formula; space group; case; experimental value; method; average volume per atom [Å3/atom]
Ti2CoNi3Al6; I4mm, tetragonal; -; -; DFT-PBEsol; 13.0
LiZnP; Cmc2_1, orthorhombic; -; LiZnP (F-43m): volume 16.08 Å³/atom (diffraction); MACE-MPA-0+D3(BJ) (machine-learned potential); 14.7
PtPbSeTe; Pmn2_1, orthorhombic; -; -; rVV10; 27.2
NiSnO3; R-3, rhombohedral; -0.75% [11-20] uniaxial strain; -; DFT-r2SCAN; 11.1